Computed values

We ran SevenNet-0 (machine-learned potential) on TaAlCa2O6 (space group Fm-3m) and found that its volume is 11.6 Å³/atom.
When ordered CdS0.2Te0.8 (space group I-4) is calculated with PBEsol, the lowest optical phonon at the zone centre (negative if imaginary) is 40.55 cm⁻¹.
We ran r²SCAN+D3(BJ) on Cs2N3I (space group P4/mbm) (remark: doubtful) and found that its hole mass (harmonic mean over directions) is 4.424 m_e.
When MoHfSe2Te2 (space group P3m1) is calculated with rVV10 (remark: without LO-TO splitting), the highest zone-center phonon is 238 cm-1.
When titanium arsenide (space group P6_3/mmc) is calculated with LAK, the volume is 17.7 Å³/atom.
When AlLi2H5 (space group P4/mmm) is calculated with HSE06, the computed smallest direct gap is 3.079 eV.
We ran PBEsol+DMFT on Ag3NbMg2 (space group P4/mmm) (with the lattice vectors of Mg2NbPd3) and found that its largest lasting moment of a d shell in the paramagnet is 0.149 μB, its largest instantaneous moment of a d shell is 1.800 μB and its mass enhancement of the quasiparticles is 1.095.
We ran r2SCAN on Ni2W3Ta (space group Fmm2) and found that its lattice constant a is 4.731 Å, its lattice constant b is 8.485 Å, its lattice constant c is 8.577 Å, its density is 16.40 g/cm³ and its mean distance to the nearest neighbour is 2.492 Å.
We ran PBEsol on Al8CuAgW2 (space group P312) and found that its bulk modulus is 129 GPa.
When InGa2AlAs4 (space group Pmm2) (-1.6% biaxial strain in the (001) plane) is calculated with HSE06, the computed band gap is 1.32 eV.
When tantalum tetratelluride (space group P4/mcc) (+1.6% uniaxial strain parallel to [001]) is calculated with PET-OMAD-S (machine-learned potential) (remark: without LO-TO splitting), the highest zone-center phonon is 184 cm-1.
When AuCaP (space group P6_3/mmc) is calculated with PET-OMAD-S (machine-learned potential), the elastic constant C44 is 31.98 GPa, the Poisson's ratio (Hill average) is 0.271, the longitudinal speed of sound in a polycrystal is 4.143 km/s, the transverse speed of sound in a polycrystal is 2.320 km/s and the elastic Debye temperature is 282.2 K.
When AlHf2N MAX phase (space group P6_3/mmc) is calculated with OFR2, the volume is 15.4 Å³/atom.
We ran HSE06 on BaMgIn3 (space group I-4m2) and found that its volume is 29.6 Å³/atom.
When InGaBAlSb4 (space group Pm) is calculated with PET-OMAD-S (machine-learned potential), the elastic Debye temperature is 240.2 K.
When Li5Mn (space group Cmmm) (with the lattice vectors of MnPt5) is calculated with PBEsol, the lowest optical phonon at the zone centre (negative if imaginary) is 177.6 cm⁻¹.
When GaZn2NO2 (space group Cmc2_1) is calculated with PET-OMat-S (machine-learned potential) (remark: without LO-TO splitting), the highest zone-center phonon is 674 cm-1.
When In2ZnCu2Se3S2 (space group Cm) is calculated with r2SCAN, the density is 5.264 g/cm³, the mean distance to the nearest neighbour is 2.381 Å, the lattice constant a is 20.85 Å, the lattice constant b is 4.027 Å, the lattice constant c is 5.643 Å and the β of the conventional cell is 105.7 °.
When B1 rubidium iodide is calculated with PBEsol (remark: without LO-TO splitting), the highest zone-center phonon is 74 cm-1. In experiments on RbI (Fm-3m), the highest zone-centre phonon is 76 cm⁻¹ (film, far-infrared transmission).
We ran PBEsol on Bi3Zr4AsSe4 (space group Cm) and found that its transverse speed of sound in a polycrystal is 2.330 km/s and its elastic Debye temperature is 271.6 K.
When Pd7Ti (space group I4/mmm) (biaxial ε_∥ = +2.4%, (100) plane) is calculated with PET-OMAD-S (machine-learned potential), the lowest optical phonon at the zone centre (negative if imaginary) is 89.05 cm⁻¹.
When AlAgSeS (space group Cc) is calculated with rev-vdW-DF2, the formation energy is -0.75 eV/atom.
When V2WTaC4 (space group P3m1) is calculated with HSE06, the density of states within about 0.2 eV of the Fermi level is 0.582 states/eV per atom.
We ran TPSSh on Al5GaSbAs5 (space group P3m1) (biaxial ε_∥ = -1.5%, (0001) plane) and found that its computed smallest direct gap is 0.960 eV, its energy relative to the unstrained cell is 5.566 meV/atom and its mean in-plane stress, positive in tension is -2.452 GPa.
When ZnAu2Sr2Si5 (space group Amm2) is calculated with LDA, the density of states within about 0.4 eV of the Fermi level is 0.326 states/eV per atom.
When CdLi2Cl2Br2 (space group Cmmm) is calculated with HSE06, the lowest optical phonon at the zone centre (negative if imaginary) is -52.77 cm⁻¹.
We ran r2SCAN on Co3KCs2Se6 (space group C2/m) (remark: without LO-TO splitting) and found that its highest zone-center phonon is 269 cm-1.
We ran PBEsol on InZnAgMn (space group P4mm) (remark: doubtful: it relaxed to a cell whose proportions differ from the given one's by over 8%) and found that its longitudinal speed of sound in a polycrystal is 3.843 km/s, its transverse speed of sound in a polycrystal is 1.942 km/s and its elastic Debye temperature is 257.9 K.
When Zr2S (space group P6_3/mmc) is calculated with HSE12 (remark: without LO-TO splitting), the highest zone-center phonon is 335 cm-1.
We ran HSE06 on CuCaSb (space group P4/nmm) and found that its computed band gap is 0.00 eV.
When BiLi2SbTe4 (space group P2/m) is calculated with LDA, the electron effective mass is 0.14 m_e.
We ran PBEsol on Mg2Hg3Se3Te2 (space group R3m) (-1.5% biaxial strain in the (0001) plane) and found that its lowest optical phonon at the zone centre (negative if imaginary) is 15.96 cm⁻¹.